Computed values

Task: estimate the revPBE result for AlN3Sc2 [Immm].
Answer: calculated band-gap energy 0.55 eV

Task: estimate the PBE result for zirconium orthosilicate [P-4m2] (remark: doubtful).
Answer: calculated band-gap energy 2.18 eV
Measurements on ZrSiO4 (body-centred tetragonal, I41/amd) find a band gap of 6.5 eV (approximate).

Task: estimate the B3LYP result for cubic STO [Pm-3m] ([001] axis strained by +2%, remaining dimensions unchanged).
Answer: calculated band-gap energy 3.45 eV
As measured, unstrained SrTiO3 (cubic perovskite, Pm-3m) has a band gap of 3.1 eV.

Task: estimate the LDA result for AlNbTe4 [I222].
Answer: calculated band-gap energy 0.37 eV

Task: estimate the GLLB-SC result for SnGe4SeTe4 [Cm] (+1% biaxial strain in the (010) plane).
Answer: calculated band-gap energy 0.76 eV

Q: What does PBE give for MoN2Zr [P-3m1] ((11-20)-plane biaxial strain: +3%, cell clamped out of plane)?
A: The calculated band-gap energy is 0.00 eV.

Q: What does HSE06@PBE give for Mo4S6SeTe [Pm] (applied [010]–[001] shear of +0.75%)?
A: The calculated band-gap energy is 1.01 eV.

Q: What does HSE06 give for SnCl4 [P2/c]?
A: The calculated band-gap energy is 3.64 eV.

Q: What does LDA give for BiKO6Zr2 [C2/m] ((010) in-plane biaxial strain of +1.5%)?
A: The calculated band-gap energy is 2.81 eV.

Q: What does HSEsol give for ordered In0.75Al0.25P [P3m1]?
A: The calculated band-gap energy is 1.88 eV.
Measurements on In0.75Al0.25P (alloy, P63mc) find a band gap of 2.05 eV (nanostructure, 300 K, cathodoluminescence).

Q: What does PBE0 give for beta-silicon carbide?
A: The calculated band-gap energy is 2.98 eV.
In experiments on SiC (F-43m), the band gap is 2.3 eV (3C, indirect).

Q: What does PBE0@PBE give for Cd2HgS4Zn [P3m1] (ordered, space group P3m1, 20% unlike pairs)?
A: The calculated band-gap energy is 2.31 eV.